Task: estimate the WC result for La3O2S (P-3m1) (on the lattice of La3N2S).
Answer: density of states within about 0.2 eV of the Fermi level 0.479 states/eV per atom

Q: What does DFT-HSE06 give for CuMoTi₂ (Fm3̄m)?
A: The density of states within about 0.2 eV of the Fermi level is 0.577 states/eV per atom and the mean Fermi velocity is 4.673 10⁵ m/s.

Q: What does SG4 give for NiAuY (Imma)?
A: The density of states within about 0.2 eV of the Fermi level is 0.580 states/eV per atom.

Q: What does DFT-r2SCAN give for NiTiZrSi₃ (Amm2)?
A: The density of states within about 0.2 eV of the Fermi level is 0.726 states/eV per atom.

Task: estimate the HISS result for AlMoV₄ (P4/mmm) (at 6 GPa).
Answer: density of states within about 0.2 eV of the Fermi level 0.523 states/eV per atom

Task: estimate the DFT-r2SCAN result for Mo₅Nb₂Ti (I4/mmm).
Answer: density of states within about 0.2 eV of the Fermi level 0.744 states/eV per atom

Task: estimate the PBEsol+D3(BJ) result for Ga₃Ca (Pm3̄m).
Answer: density of states within about 0.2 eV of the Fermi level 0.355 states/eV per atom and mean Fermi velocity 9.893 10⁵ m/s

Q: What does AM05 give for CoV₃Hf₂ (R3̄m) (+2% uniaxial strain parallel to [112̄0])?
A: The density of states within about 0.2 eV of the Fermi level is 0.830 states/eV per atom.

Task: estimate the SCAN result for AlB2-type ZrB₂ (P6/mmm).
Answer: density of states within about 0.2 eV of the Fermi level 0.105 states/eV per atom

Task: estimate the DFT-HSE06 result for GaAlSc₂ (P4/mmm).
Answer: density of states within about 0.2 eV of the Fermi level 0.320 states/eV per atom and mean Fermi velocity 5.058 10⁵ m/s

Task: estimate the DFT (LDA) result for Pd3Cu2In (P-6m2).
Answer: density of states within about 0.2 eV of the Fermi level 0.970 states/eV per atom

Task: estimate the DFT-PBEsol result for SnGe (F-43m) (+4.5% biaxial strain in the (001) plane).
Answer: density of states within about 0.2 eV of the Fermi level 0.095 states/eV per atom, Drude plasma energy (mean over directions) 1.761 eV, Drude plasma energy (in the basal plane) 1.816 eV, Drude plasma energy (along c) 1.647 eV, resistivity times mean free path, ρλ (mean over directions) 113.8 10⁻¹⁶ Ω m² and resistivity times mean free path, ρλ (in the basal plane) 109.0 10⁻¹⁶ Ω m²

Q: What does DFT-HSE06 give for TaCo2Al (Fm-3m) (-0.75% uniaxial strain along [110])?
A: The density of states within about 0.2 eV of the Fermi level is 0.147 states/eV per atom, the spin polarisation near the Fermi level is 88.22 %, the largest spin moment on one atom is 1.371 μB, the energy relative to the unstrained cell is 0.782 meV/atom and the uniaxial stress, positive in tension is -2.513 GPa.
In experiments on unstrained TaCo2Al (Fm-3m), the ordered moment is 0.75 μB (for Co).

Q: What does DFT-r2SCAN give for AlZnNi₃Ca (P2/m) (-0.5% uniaxial strain parallel to [100])?
A: The density of states within about 0.2 eV of the Fermi level is 0.536 states/eV per atom, the energy relative to the unstrained cell is 0.165 meV/atom and the uniaxial stress, positive in tension is -0.707 GPa.

Task: estimate the BLYP result for Cr₂LuSi₂ (I4/mmm).
Answer: density of states within about 0.2 eV of the Fermi level 0.471 states/eV per atom and largest spin moment on one atom 1.670 μB

Task: estimate the HSEsol+SOC result for Cu₂AuZr (Pmm2) (with the lattice vectors of ZrAuAg₂).
Answer: density of states within about 0.2 eV of the Fermi level 0.535 states/eV per atom and mean Fermi velocity 5.016 10⁵ m/s

Task: estimate the r²SCAN+SOC result for Ru₆HfTa (P4/mmm).
Answer: density of states within about 0.2 eV of the Fermi level 1.145 states/eV per atom

Q: What does rVV10+U give for cubic perovskite FeCaO₃?
A: The density of states within about 0.2 eV of the Fermi level is 0.129 states/eV per atom, the spin polarisation near the Fermi level is 67.15 % and the largest spin moment on one atom is 3.509 μB.
Measurements on FeCaO3 (Pnma) find an ordered moment of 3.5 μB (for Fe, the larger of two Fe moments, in a spiral model, at 15 K, by neutron diffraction, on a powder).

Q: What does r²SCAN-L give for C38-type AlMnGe (+2% axial strain along [001] at fixed cross-section)?
A: The density of states within about 0.2 eV of the Fermi level is 0.340 states/eV per atom, the spin polarisation near the Fermi level is 32.54 % and the largest spin moment on one atom is 2.331 μB.
Experimentally, unstrained AlMnGe (P4/nmm) has an ordered moment of 1.4 μB (powder, for Mn, neutron diffraction).

Task: estimate the DFT-r2SCAN result for VBa₂S₂Se₂ (I4/mmm) (with the lattice vectors of Ba₂TaS₂Se₂).
Answer: density of states within about 0.2 eV of the Fermi level 0.561 states/eV per atom, spin polarisation near the Fermi level 94.83 % and largest spin moment on one atom 1.367 μB

Q: What does DFT-PBEsol give for C11b Cr2Al (I4/mmm) (-1% uniaxial strain along [100])?
A: The density of states within about 0.2 eV of the Fermi level is 0.860 states/eV per atom, the mean Fermi velocity is 2.708 10⁵ m/s, the energy relative to the unstrained cell is 1.135 meV/atom and the uniaxial stress, positive in tension is -3.044 GPa.

Task: estimate the DFT-r2SCAN result for A15 V₃Sb.
Answer: density of states within about 0.2 eV of the Fermi level 0.525 states/eV per atom

Task: estimate the BEEF-vdW result for Sc₂CAs (P6₃/mmc).
Answer: density of states within about 0.2 eV of the Fermi level 0.257 states/eV per atom

Q: What does DFT-PBEsol give for B₄N₂PAs (R3m) (+2.4% axial strain along [112̄0] at fixed cross-section)?
A: The density of states within about 0.2 eV of the Fermi level is 0.033 states/eV per atom, the energy relative to the unstrained cell is 5.246 meV/atom and the uniaxial stress, positive in tension is 7.587 GPa.

Q: What does DFT-PBEsol give for PdNiTi₄ (P4/mmm)?
A: The density of states within about 0.2 eV of the Fermi level is 0.707 states/eV per atom, the shear modulus (Hill average) is 63.77 GPa, the Young's modulus (Hill average) is 168.2 GPa, the elastic constant C11 is 243.5 GPa, the elastic constant C12 is 98.53 GPa and the elastic constant C13 is 132.4 GPa.

Q: What does MS2 give for Sn₂Cu₂Pt (P6̄m2)?
A: The density of states within about 0.2 eV of the Fermi level is 0.283 states/eV per atom.

Q: What does MS2 give for LaCo2B2 (I4/mmm) (-1% biaxial strain in the (001) plane)?
A: The density of states within about 0.2 eV of the Fermi level is 0.433 states/eV per atom.

Q: What does DFT-r2SCAN give for PtAgSb (F4̄3m)?
A: The density of states within about 0.2 eV of the Fermi level is 0.455 states/eV per atom, the mean Fermi velocity is 8.964 10⁵ m/s, the Drude plasma energy (mean over directions) is 6.817 eV and the resistivity times mean free path, ρλ (mean over directions) is 9.638 10⁻¹⁶ Ω m².

Q: What does DFT-r2SCAN give for L21 ZnNi₂Ge?
A: The density of states within about 0.2 eV of the Fermi level is 0.447 states/eV per atom, the mean Fermi velocity is 6.801 10⁵ m/s, the Drude plasma energy (mean over directions) is 6.962 eV and the resistivity times mean free path, ρλ (mean over directions) is 7.176 10⁻¹⁶ Ω m².

Task: estimate the PBEsol+SOC result for CdZnPt₂Sr (I4̄m2).
Answer: density of states within about 0.2 eV of the Fermi level 0.409 states/eV per atom

Task: estimate the vdW-DF3-opt1 result for WRu3Al2 (P4/mmm) (+2% biaxial strain in the (100) plane).
Answer: density of states within about 0.2 eV of the Fermi level 0.536 states/eV per atom

Q: What does MN15-L give for BeMgSbH (P3m1)?
A: The density of states within about 0.2 eV of the Fermi level is 0.104 states/eV per atom.